[PBEsol] ReO3-type CaF6Zr: E_form = -3.86 eV per atom
[PET-OMAD-S (machine-learned potential)] Be2Bi2LiNa [P-3m1]: elastic constant C44 = 5.12 GPa, Poisson's ratio from the Hill-averaged bulk and shear moduli = 0.349
[SevenNet-l3i5 (machine-learned potential)] HKRb2Te [P4/mmm]: E_form = -0.69 eV per atom
[PBEsol] BrCaPSr [R3m]: elastic constant C13 = 20.54 GPa, elastic constant C33 = 51.87 GPa, elastic constant C44 = 19.51 GPa, Poisson's ratio from the Hill-averaged bulk and shear moduli = 0.248, polycrystalline P-wave velocity = 4.277 km s⁻¹, aggregate shear-wave velocity V_S = 2.475 km s⁻¹
[optB88-vdW] SSeTi [P-3m1]: calculated E_g = 0.00 eV
[r2SCAN] CN2Nb2Ti [P3m1] (remark: doubtful: the cells may be in different spin or electronic states, so their differences needn't come from the stated change): near-Fermi-level density of states (DOS, window half-width ≈ 0.2 eV) = 0.439 states/eV per atom
[PBEsol] CHf4N3 [P-3m1]: elastic constant C33 = 577.6 GPa, elastic constant C44 = 127.6 GPa, Poisson's ratio from the Hill-averaged bulk and shear moduli = 0.241, polycrystalline P-wave velocity = 5.968 km s⁻¹, aggregate shear-wave velocity V_S = 3.485 km s⁻¹, θ_D from elastic constants = 507.6 K
[PET-OMAD-S (machine-learned potential)] As2AuGe [C2/m], P = 10 GPa (remark: without LO-TO splitting): maximum zone-center phonon frequency (no LO-TO splitting) = 224 cm⁻¹
[r2SCAN] Cs2RbAsF6 [Fm-3m], -0.8% uniaxial strain along [110]: V/N = 20.9 Å3/atom
[PBEsol] spinel GeMg2O4, uniaxial strain ε = +1.5% along [001]: strain energy = 1.320 meV per atom, stress along the uniaxial loading direction (positive for tension) = 3.154 GPa
[r2SCAN] Ta4NiCo [I422], +1% uniaxial strain along [001] (remark: without LO-TO splitting): maximum zone-center phonon frequency (no LO-TO splitting) = 325 cm⁻¹
[HSE06] AlCaF6 [Fm-3m], uniaxial strain ε = +0.75% along [111]: frequency of the lowest Γ-point optical mode (negative values denote imaginary frequencies) = 17.32 cm⁻¹
[PBEsol] plattnerite (O2Pb), biaxially strained by -2.4% in the (100) plane: V/N = 14.0 Å3/atom; vs measured: unstrained O2Pb (P42/mnm): volume 13.87 Å³/atom (diffraction)
[PBEsol] HgBr3 [C2] (remark: doubtful): V/N = 35.9 Å3/atom
[PBEsol] B2Fe [P6/mmm], same cell size and shape as MoB2: near-Fermi-level density of states (DOS, window half-width ≈ 0.2 eV) = 0.679 states/eV per atom, average band velocity magnitude at E_F = 3.078 10⁵ m/s, spin polarisation near the Fermi level = -2.89 %, largest local spin magnetic moment μ_spin = 2.624 Bohr magnetons
[HSE06] AgKO2S2Zn3 [Cm]: V/N = 17.2 Å3/atom
[r2SCAN] Ba2MnZn2As2O2 [I4/mmm], +0.5% biaxial strain in the (001) plane (remark: without LO-TO splitting): maximum zone-center phonon frequency (no LO-TO splitting) = 384 cm⁻¹
[SG4] MoPt2-type Pt2V, -2.25% (010) biaxial strain, out-of-plane dimension fixed: near-Fermi-level density of states (DOS, window half-width ≈ 0.2 eV) = 0.623 states/eV per atom, average band velocity magnitude at E_F = 5.103 10⁵ m/s, strain energy = 30.21 meV per atom, average in-plane stress (tensile positive) = -15.84 GPa
[LDA] Ni3Sn-type InTi3 (remark: doubtful: it includes the strain energy of another functional's geometry): E_form = -0.18 eV per atom
[PBEsol] Mg2O3V [C2/m]: shear modulus (VRH average) = 117.7 GPa, VRH Young's modulus = 286.0 GPa, largest local spin magnetic moment μ_spin = 1.998 Bohr magnetons, Poisson's ratio from the Hill-averaged bulk and shear moduli = 0.215, polycrystalline P-wave velocity = 8.603 km s⁻¹, aggregate shear-wave velocity V_S = 5.182 km s⁻¹
[r2SCAN+D3(BJ)] O6SrV2 [C2/m], biaxially strained by +2.4% in the (010) plane: frequency of the lowest Γ-point optical mode (negative values denote imaginary frequencies) = 82.16 cm⁻¹, one-third of the trace of the high-frequency dielectric tensor = 4.426, long-wavelength refractive index n_∞ averaged over polarisation directions = 2.104
[PBEsol] Co4NiPd3 [C222]: V/N = 12.2 Å3/atom
[HSE06] AlRhW2 [Pmm2]: frequency of the lowest Γ-point optical mode (negative values denote imaginary frequencies) = -75.04 cm⁻¹
[r2SCAN] Mo4SiC2P [P-6m2]: calculated E_g = 0.00 eV
[r2SCAN+rVV10+SOC] AsGeTe2Zr2 [P-4m2]: V/N = 22.0 Å3/atom
[SevenNet-l3i5 (machine-learned potential)] As2MgO6 [P-31m], uniaxial strain ε = -0.8% along [11-20] (remark: without LO-TO splitting): maximum zone-center phonon frequency (no LO-TO splitting) = 697 cm⁻¹
[PBEsol] HNaS [P21/m]: frequency of the lowest Γ-point optical mode (negative values denote imaginary frequencies) = 74.98 cm⁻¹, one-third of the trace of the high-frequency dielectric tensor = 3.501, long-wavelength refractive index n_∞ averaged over polarisation directions = 1.871
[HSE06] AgCu2Al [P4/mmm] (remark: doubtful: it includes the strain energy of another functional's geometry): E_form = -0.09 eV per atom
[r2SCAN] InGa6P7 [Imm2]: V/N = 21.0 Å3/atom
[r2SCAN] AgCuGa2Se4 [I-4]: V/N = 23.3 Å3/atom
[HSE06] ScRh2NiB [P4/mmm], +3% biaxial strain in the (110) plane, other dimensions held: near-Fermi-level density of states (DOS, window half-width ≈ 0.2 eV) = 0.043 states/eV per atom, strain energy = 31.31 meV per atom, average in-plane stress (tensile positive) = 12.12 GPa
[PET-OMat-S (machine-learned potential)] AlB2N3 [I-4m2], biaxially strained by +1% in the (001) plane: mean κ_lat (T = 300 K) = 141.2 W m-1 K-1, phonon thermal conductivity κ_ph in the plane normal to c at 300 K = 165.1 W m-1 K-1, direction-averaged lattice contribution to the thermal conductivity at 300 K with every element isotopically pure = 150.6 W m-1 K-1